Calculated properties

[DFT-r2SCAN] CdZnSn2O6 (R3), -1% uniaxial strain along [11-20]: volume per atom = 12 Å³ per atom
[DFT-PBEsol] PdNiIn (P4/nmm): density = 9.909 g/cm³, nearest-neighbor distance averaged over all atoms = 2.650 Å, lattice constant a = 3.841 Å, c = 6.359 Å, In-site bond length averaged over the 9 nearest neighbours = 2.682 Å
[DFT (LDA)] ordered Sn0.5Ge0.5N (R3m) (remark: doubtful: it relaxed to a cell whose proportions differ from the given one's by over 8%): formation energy = -0.1 eV per atom
[SevenNet-l3i5 (machine-learned potential)] Co (Fm-3m): compression modulus = 99 GPa [lab value: bulk modulus 187 GPa (fcc)]
[MACE-MPA-0 (machine-learned potential)] RuPd2NiSi4 (Pm), +2.4% uniaxial deformation along [100], cell otherwise fixed: E_strained − E_unstrained = 6.683 meV atom⁻¹, uniaxial stress (tension positive) = 6.192 GPa
[GFN1-xTB (tight binding)] C (Fd-3m), +1.5% biaxial strain in the (001) plane: volume per atom = 6 Å³ per atom [lab value: unstrained C (Fd-3m): volume 5.67 Å³/atom (303 K, diffraction)]
[DFT-PBE] ScSr2TaO6 (Pmm2), ε_[100] = +0.5%, uniaxial (remark: doubtful): distance from Ta to its farthest first-shell neighbor = 2.089 Å
[DFT-PBE] Cd5ZnS6 (R3): electron effective mass m* = 0.14 m_e
[PBE+D3(BJ)] Mg2Cd3O5 (I-4m2): computed Eg (direct) = 0.443 eV
[DFT-PBEsol] CoNiB (Ima2), biaxially strained by -0.8% in the (001) plane: lattice constant a = 4.124 Å, cell parameter along the b axis = 4.877 Å, c = 4.959 Å, density = 8.554 g/cm³, nearest-neighbor distance averaged over all atoms = 2.084 Å, shortest bond length from Co to its first coordination sphere = 2.095 Å
[DFT-PBE] CuGaSeTe (Cc): shortest bond length from Cu to its first coordination sphere = 2.445 Å, distance from Cu to its farthest first-shell neighbor = 2.587 Å
[DFT-r2SCAN] ordered Ge1.5Si1.5N4 (R3), biaxially strained by +1.6% in the (0001) plane: electron effective mass m* = 0.35 m_e